Computed values

[TASK] 2H delafossite copper aluminum oxide: calculated excess of the least direct gap over the band gap in TASK = 0.57 eV
[PBE0] barium calcium hydride (BaCaH4) (space group P21/m, no. 11): calculated least direct gap = 4.70 eV, density = 3.32 g/cm³, energy above competing phases = 43 meV/atom
[the study of adsorption in BEEF-vdW (on RPBE's structures)] Ni2SiP(010) surface (space group Pbca, no. 61), slab: large: spread of the adsorption energy of H over BEEF-vdW's ensemble = 0.06 eV, spread of the adsorption energy of S over BEEF-vdW's ensemble = 0.11 eV, spread of the adsorption energy of H less that of S over BEEF-vdW's ensemble = 0.10 eV
[r2SCAN+U] copper vanadium oxide (Cu2VO4) (space group I41/amd, no. 141): bulk modulus = 87 GPa
[HSE06] Zn7GeS8H8Cl8 (space group P1, no. 1): calculated least direct gap = 4.40 eV, calculated band gap with spin-orbit coupling = 4.20 eV
[r2SCAN] TiZrHfSi4SbSe (space group Cmcm, no. 63): formation energy = -0.71 eV per atom
[r2SCAN] SmTc2Si2 (space group I4/mmm), (001) surface, another cut: work function = 2.54 eV
[r2SCAN, at 300 K with vibrations] TaW2Pd (space group P4/nmm): volume at 300 K with vibrations by r2SCAN = 16.18 Å³ per atom
[r2SCAN+rVV10] rhenium trichloride (space group P21/m, no. 11): shear modulus = 9 GPa, Young's modulus = 23 GPa
[HSE06] B2SeS (space group P2/m, no. 10): calculated least direct gap = 4.02 eV, calculated band gap with spin-orbit coupling = 3.84 eV, density = 3.08 g/cm³, energy above competing phases = 27 meV/atom
[r2SCAN+U+rVV10] sodium bismuth iron oxide (NaBi2FeO6) (space group R3, no. 146), (10-14)-oriented surface (remark: may be polar): surface energy = 0.93 J/m²
[PBEsol] sodium copper zinc phosphide (Na4Cu6ZnP16) (space group I-43m, no. 217): volume = 16.8 Å³ per atom
[r2SCAN] copper hafnium tantalum oxide (Cu3HfTa3O12) (space group R3c, no. 161): net magnetic moment = 0.11 μB per atom
[r2SCAN] rhodium platinum silicide (RhPt2Si6) (space group Immm, no. 71): density = 7.83 g/cm³, energy above competing phases = 39 meV/atom, cohesive energy = 5.47 eV/atom, states at Fermi level = 0.15 per eV per atom
[DD-r2SCANH with spin-orbit coupling] strontium copper scandium sulfide (SrCuScS3) (space group Cmcm, no. 63): calculated band gap = 2.09 eV [measured: band gap = 2.24 eV (powder, diffuse reflectance)]
[HSE06] SnPbCa2Si2O10 (space group P-1, no. 2): calculated band gap = 3.65 eV